First-principles data

Task: estimate the DFT (PBEsol) result for Cs4H3Br [Pmmm, #47].
Answer: volume per atom 36.3 Å3/atom

Q: What does rSCAN give for the zirconium niobium vanadium nitride ZrNbVN3 [P6_322, #182]?
A: The volume per atom is 10.8 Å3/atom.

Task: estimate the DFT (r2SCAN) result for the rubidium barium tantalum oxide RbBa2TaO5 [Immm, #71].
Answer: volume per atom 17.8 Å3/atom

Task: estimate the DFT (PBEsol) result for the Li-Ga compound Li2Ga [Cmcm, #63] (-2% strain applied along the [010] axis).
Answer: volume per atom 14.8 Å3/atom
Experiment gives unstrained Li2Ga (Cmcm) a volume of 15.83 Å³/atom (diffraction).